DFT results

Q: What does B3LYP give for platinum diselenide (PtSe$_2$) (P$\bar{3}$m1) (remark: it relaxed far from the starting structure)?
A: The V/N is 40 Å³ per atom.
As measured, PtSe2 (P-3m1) has a volume of 20.18 Å³/atom (diffraction).

Q: What does r2SCANh give for HgSb$_4$S$_8$ (C2/c)?
A: The lattice constant a is 22.011 angstrom, the lattice constant b is 4.138 angstrom, the unit-cell parameter c is 30.395 angstrom and the β angle is 103.65 degrees.